compound & space group & case & functional & remark & result & measured \\
\hline
ScPdAg & Cmcm & neutral silver vacancy (VAg), 36-atom host supercell & r²SCAN & - & electronic DOS in a window of about ±0.4 eV centered on the Fermi energy 0.473 states/eV per atom & - \\
ordered Si1.5Ge0.5C3 & Cm & - & r²SCAN & - & calculated density 3.849 g/cm^3; mean NN distance 1.723 Å; a-axis length 10.15 Å; lattice parameter b 3.014 Å; cell length c 7.407 Å; lattice parameter β (conventional cell) 119.3 ° & - \\
PdGa & P2_13 & - & PBEsol & - & formation energy -0.70 eV atom⁻¹ & formation enthalpy = -143.2 kJ/mol, or -0.7421 eV/atom (powder, direct synthesis calorimetry) \\
Cd2In2O5 & R3m & (11-20) surface plane, t_film = 3.5 Å & r²SCAN & - & ionization potential (IP) 6.01 eV & - \\
CrAs2 & Cmc21 & (010) surface, 5.7 Å film & rSCAN & doubtful: the cells may be in different spin or electronic states, so their differences needn't come from the stated change & work function Φ 5.12 eV & - \\
SrBe2PAs & I4mm & neutral Be vacancy, 25-atom cell & PBEsol+D3(BJ) & - & highest spin moment of any atom 0.000 μ_B & - \\
Y4NbN5 & I4 & - & PBEsol & - & average volume per atom 13.3 Å^3/atom & - \\
W2Ir3Zn & P4/mmm & - & r²SCAN & - & a-axis length 2.801 Å; cell length c 11.08 Å & - \\
hexagonal zinc monoselenide & - & - & HSE06 & - & theoretical maximum gap around the Fermi energy 2.573 eV; theoretical energy gap between occupied and unoccupied states 2.573 eV & band gap = 2.79 eV (wurtzite, 0 K) \\
germanium (Ge) & P4_32_12 & tin substitutional (SnGe) (site 1 of 2), 1/48 substitution & GAM & doubtful: it includes the strain energy of another functional's geometry & energy of substitution 0.44 eV & - \\
Pt3Ag3Te8 & R-3m & neutral platinum interstitial (Pt(i)), 28-atom host supercell & PBEsol & - & electronic DOS in a window of about ±0.4 eV centered on the Fermi energy 0.492 states/eV per atom & - \\
Ti6CO2 & Pnnm & neutral carbon interstitial (C(i)), supercell size: 36 atoms, reference: pure elements & SOGGA & doubtful: it includes the strain energy of another functional's geometry & E_f -1.51 eV & - \\
SrYZn2Ga2 & C2/m & - & LDA & - & electronic DOS in a window of about ±0.4 eV centered on the Fermi energy 0.401 states/eV per atom & - \\
ZrNiAuAl & - & (10-10) thin film, approximately 11 Å thick & r²SCAN & - & electronic DOS in a window of about ±0.2 eV centered on the Fermi energy 0.592 states/eV per atom & - \\
Ba7LaBi2Se4 & P1 & two solute atoms far from each other & WC & - & electronic DOS in a window of about ±0.4 eV centered on the Fermi energy 0.701 states/eV per atom & - \\
Co7ReFe8 & I4/mmm & close pair & r²SCAN & - & minimum distance between the two rhenium atoms 2.775 Å & - \\